Simulation summary

Ca3SiH2 (Cmcm) by DD-r²SCANH → theoretical band-gap energy 0.97 eV
Ce1 F6 Mg1 (Fm-3m, No. 225) by GGA-PBEsol → net magnetic moment μ 0.00 Bohr magnetons per atom
Dy1 Li5 S4 (R-3m, No. 166) by r²SCAN → E$_f$ -1.72 eV/atom
Al1 O3 Sc1 (R3c, No. 161) by r²SCAN → D$_{calc}$ 4.08 g cm⁻³, formation energy ΔE$_{cp}$ relative to the most competing phases 54 meV atom⁻¹, energy of cohesion 6.76 eV/atom [observed: Al1 O3 Sc1 (perovskite, Pnma): density 4.28 g/cm³]
InTaI6 (P-31c) by r²SCAN+rVV10 → E$_f$ -0.48 eV/atom
I1 Lu1 Na2 O6 (Pc, No. 7) by GGA-PBE → D$_{calc}$ 5.60 g cm⁻³, energy of cohesion 4.26 eV/atom
Hf2 Os1 Re2 W2 (I4/mmm, No. 139), spin-unpolarized by r²SCAN → theoretical band-gap energy 0.00 eV
Nb2VCo (P-6m2) by r²SCAN → D$_{calc}$ 8.10 g cm⁻³, energy of cohesion 5.58 eV/atom, density of states at the Fermi level 0.883 per eV per atom
Mn1 O4 P1 (C2/c, No. 15) by r²SCAN+U → D$_{calc}$ 3.76 g cm⁻³ [observed: Mn1 O4 P1 (purpurite, Pnma): density 3.4 g/cm³]
Cl4 Fe1 Na1 (P2$_1$2$_1$2$_1$, No. 19) by a study of an altermagnet's splitting in HSE06 (with r²SCAN+U+rVV10's k-mesh correction) (remark: from a coarse k-mesh) → average altermagnetic spin splitting (HSE06) 0.009 eV
Bi1 Cu1 Eu1 (P6$_3$/mmc, No. 194) by r²SCAN → bulk modulus B$_0$ 48 GPa
As3 I8 Y8 (P2/m, No. 10) by r²SCAN+rVV10 → theoretical band-gap energy 0.00 eV
L12 ScPd$_3$ by GGA-PBE → mean atomic volume 16.1 Å^3/atom [observed: volume 15.79 Å³/atom (diffraction)]
Bi1 Cu1 La1 Sb1 (P4/nmm, No. 129) by r²SCAN → E$_f$ -0.77 eV/atom
I1 Mn1 Se1 (Pmmn, No. 59) by r²SCAN → E$_f$ -0.69 eV/atom
CsSbBSe3 (C2/m) by r²SCAN+rVV10 → net magnetic moment μ 0.00 Bohr magnetons per atom
Ca1 Ni4 Y1 (F-43m, No. 216) by r²SCAN → E$_f$ -0.24 eV/atom
Bi1 Cs1 Mg1 (P4/nmm, No. 129) by HSE → theoretical minimum direct energy gap 1.11 eV
MgTcGe4 (I4/mcm) by r²SCAN → bulk modulus B$_0$ 91 GPa
Ag1 F3 Ni1 (R-3, No. 148) by r²SCAN+U (remark: the magnetic order is undecided) → maximum local moment m$_{max}$ 1.74 μ_B, magnetization 0.35 T, FM stabilisation energy against the most favourable competing order -0.3 meV per magnetic atom
Ba1 Cs1 La3 Sb2 Se3 (R3m, No. 160) by HSE → net magnetic moment μ 0.00 Bohr magnetons per atom
As1 Na1 Sr1 (F-43m, No. 216) by r²SCAN+rVV10 → E$_f$ -1.03 eV/atom
CsPdCl3 (Pm-3m) by HSE → theoretical band-gap energy 1.38 eV
Cr2 Li2 N8 O1 Sr6 (P-1, No. 2) by r²SCAN → D$_{calc}$ 4.48 g cm⁻³, formation energy ΔE$_{cp}$ relative to the most competing phases -9 meV atom⁻¹, energy of cohesion 4.51 eV/atom
Bi1 Cs3 Te3 (R3c, No. 161) by GGA-PBE → mean atomic volume 52.6 Å^3/atom
Cl6 Mn1 Ni1 (R-3, No. 148) by r²SCAN → net magnetic moment μ 0.62 Bohr magnetons per atom
greigite (Fe$_3$S$_4$) (Fd-3m, No. 227) by r²SCAN → maximum local moment m$_{max}$ 3.44 μ_B, magnetization 0.38 T, unsigned degree of spin polarisation at E$_F$ 95 %, FM stabilisation energy against the most favourable competing order -349 meV per magnetic atom [observed: ordered moment 3.25 μB (for Fe, on the octahedral site, the larger of the two, at 10 K, by neutron powder diffraction), saturation moment per atom 0.5343 μB (powder, 5 K, magnetometry)]
ordered Ba$_{0.5}$Sr$_{0.5}$S$_2$ (P4/nbm, No. 125) by r²SCAN → bulk modulus B$_0$ 49 GPa
Cl6 Cs2 Mn1 Pd1 (P4/mmm, No. 123), transition: Néel by PBE force theorem, Monte Carlo → Néel temperature from the magnetic force theorem 425 K
Mn1 O7 Sb1 Y2 (Imma, No. 74) by r²SCAN+U → E$_f$ -2.88 eV/atom
Cu2 Hf1 In1 Y1 (P4$_2$/mnm, No. 136) by r²SCAN → mean atomic volume 19.1 Å^3/atom
ordered NiBr$_{0.5}$Cl$_{1.5}$ (R-3m, No. 166) by r²SCAN+U → theoretical minimum direct energy gap 3.40 eV